SevenNet-0 (machine-learned potential) gives TiNbN2 [P-6m2] an atomic volume of 10.5 Å3/atom. PBEsol gives ordered Hf0.25Zr0.75O2 [C2/m] an atomic volume of 12.6 Å3/atom. PBEsol gives ordered Sn0.75Si0.25SSe [P1] an atomic volume of 27.8 Å3/atom. PET-OMat-S+D3(BJ) (machine-learned potential) gives ZnPTe3 [C2/m] an atomic volume of 27.6 Å3/atom. PBE predicts that spinel ZnCr2S4 [Fd-3m] has an atomic volume of 18.0 Å3/atom. As measured, it has a volume of 17.78 Å³/atom (diffraction). MACE-MPA-0 (machine-learned potential) gives Ni3AuIn2 [I4mm] an atomic volume of 16.4 Å3/atom. r2SCAN+D3(BJ) predicts that ordered InTe0.25Se0.5S0.25 [Cm] has an atomic volume of 30.5 Å3/atom. PET-OMAD-S+D3(BJ) (machine-learned potential) gives ordered Sc0.25Al0.75N [Pm-3m] an atomic volume of 9.0 Å3/atom. PBEsol gives zinc-blende boron antimonide an atomic volume of 17.9 Å3/atom. rev-vdW-DF2 gives ordered Cd0.5Zn0.5PS3 [C2] an atomic volume of 21.1 Å3/atom. PBE+D3(BJ) predicts that Janus SnSSe [P3m1] has an atomic volume of 24.0 Å3/atom. PBEsol gives InGaS3 [R3c] an atomic volume of 19.9 Å3/atom. PBEsol predicts that Sn3PbSe4 [Pm-3m] has an atomic volume of 26.8 Å3/atom. CHGNet 0.3.0 (machine-learned potential) predicts that zinc-blende GaP [F-43m] has an atomic volume of 20.8 Å3/atom. In the lab, GaP (F-43m) shows a volume of 20.24 Å³/atom (diffraction). Stillinger-Weber (force field) gives ordered CdS0.75Te0.25 [Amm2] an atomic volume of 26.9 Å3/atom. PBE predicts that ordered CdSe0.25S0.5Te0.25 [Pm] has an atomic volume of 29.4 Å3/atom. MACE-MPA-0 (machine-learned potential) gives Pt3Au [Pm-3m] an atomic volume of 16.1 Å3/atom. EAM (force field) predicts that AuAg3 [Pmmn] has an atomic volume of 16.9 Å3/atom. PBEsol predicts that Si2GeN4 [P2_1/m] has an atomic volume of 11.1 Å3/atom. PET-MAD-S 1.6+D3(BJ) (machine-learned potential) gives Al5InP4As2 [Cm] an atomic volume of 21.8 Å3/atom. PET-OMAD-S (machine-learned potential) predicts that TeSe7 [Pm-3m] has an atomic volume of 22.8 Å3/atom. PBE predicts that rock-salt ScSb [Fm-3m] has an atomic volume of 25.5 Å3/atom. Experiment gives it a volume of 24.87 Å³/atom (diffraction). PBEsol predicts that Ti5Ni2PdSi8 [Pm] has an atomic volume of 13.8 Å3/atom. PBE gives InGa5P3As3 [P31m] an atomic volume of 23.1 Å3/atom. PBE predicts that ordered Sn0.25Ge0.75O2 [Pmmm] has an atomic volume of 10.6 Å3/atom. PET-OMAD-S (machine-learned potential) predicts that ordered Si0.5Sn0.375Ge0.125 [Pm-3m] has an atomic volume of 20.7 Å3/atom. PBE predicts that Al12AgAu3 [Im-3m] has an atomic volume of 16.7 Å3/atom. revPBE+D3(BJ) gives Sr2CaGa3Ge3H3 [R3] an atomic volume of 18.0 Å3/atom. SevenNet-0 (machine-learned potential) gives ordered Al0.4In0.2Ga0.4P0.6As0.4 [Cm] an atomic volume of 22.8 Å3/atom. PBE predicts that monoclinic Cr3Se4 [C2/m] has an atomic volume of 20.0 Å3/atom. PBE+D3(BJ) gives TaSeTe [R3m] an atomic volume of 23.3 Å3/atom. MACE-MPA-0 (machine-learned potential) gives ordered CsPbCl1.5Br1.5 [Pmmm] an atomic volume of 40.7 Å3/atom.